DFT results

crystal, space group, system, functional, remark, result, measured
Y2ScIrGa3Sn2, Amm2, -, DFT-LDA, -, DOS within ~0.2 eV of EF 0.319 states/eV per atom, -
Ta5WMo4, P4/mmm, -, HSE06 hybrid DFT, -, DOS within ~0.2 eV of EF 0.638 states/eV per atom, -
rock-salt scandium nitride, Fm-3m, "+1% biaxial strain in the (001) plane, other dimensions held", DFT (PBEsol), -, DOS within ~0.2 eV of EF 0.029 states/eV per atom; energy difference ΔE with respect to the unstrained lattice 3.353 meV atom⁻¹; average in-plane stress (tensile positive) 4.991 GPa, -
MnRh5Cu2, I4/mmm, +1.6% biaxial strain in the (100) plane, r2SCAN+rVV10, -, DOS within ~0.2 eV of EF 1.111 states/eV per atom; spin polarization near the Fermi level 38.79 %; largest atomic spin magnetic moment 3.745 μ_B, -
CrCo7, P4/mmm, +1.5% biaxial strain in the (001) plane, TASK, -, DOS within ~0.2 eV of EF 1.019 states/eV per atom; spin polarization near the Fermi level -25.68 %; largest atomic spin magnetic moment 2.679 μ_B, -
Ta3Hf2W3, Immm, on the lattice of Ta3Nb2W3, r2SCAN meta-GGA, -, DOS within ~0.2 eV of EF 0.963 states/eV per atom, -
hafnium nitride, P-62m, -3% biaxial strain in the (0001) plane, SOGGA, "doubtful: the average over energy may be far from the value at the Fermi level itself, and can even change the other way", DOS within ~0.2 eV of EF 0.482 states/eV per atom, -
WCoCu4, F-43m, -, HSE06 hybrid DFT, -, DOS within ~0.2 eV of EF 0.325 states/eV per atom; spin polarization near the Fermi level -23.35 %; largest atomic spin magnetic moment 2.129 μ_B, -
NiCr2S4, C2/m, -, TASK, -, DOS within ~0.2 eV of EF 0.532 states/eV per atom; spin polarization near the Fermi level -11.83 %; largest atomic spin magnetic moment 3.148 μ_B, "ordered moment 1.57 μB (for Cr, 1.8 K, powder neutron diffraction)"
ScRh4In3, R-3m, +6.75% shear strain between [1-100] and [0001], HSE06 hybrid DFT, "doubtful: the average over energy may be far from the value at the Fermi level itself, and can even change the other way", DOS within ~0.2 eV of EF 0.353 states/eV per atom, -
Mo2NiCuAl4, Amm2, -, DFT (PBEsol), -, DOS within ~0.2 eV of EF 0.637 states/eV per atom, -
Pd3Cu7, C2/m, -, vdW-DF3-opt1, -, DOS within ~0.2 eV of EF 0.326 states/eV per atom, -
HfTaSiGe, P21/m, -, r2SCAN meta-GGA, -, DOS within ~0.2 eV of EF 0.398 states/eV per atom, -
Na2Cd2GeSn, P-6m2, on the lattice of Na2Zn2GeSn, r2SCAN+SOC, -, DOS within ~0.2 eV of EF 0.320 states/eV per atom, -
Sc2AsBi, P4/mmm, -, r2SCAN meta-GGA, -, DOS within ~0.2 eV of EF 0.113 states/eV per atom; G_VRH 46.43 GPa; Young's modulus (Voigt–Reuss–Hill average) 115.6 GPa; single-crystal elastic constant C11 134.2 GPa; single-crystal elastic constant C12 63.59 GPa; single-crystal elastic constant C13 28.63 GPa, -
TaTi3Si2, Fmm2, -, DFT (PBEsol), "doubtful: the average over energy may be far from the value at the Fermi level itself, and can even change the other way", DOS within ~0.2 eV of EF 0.530 states/eV per atom, -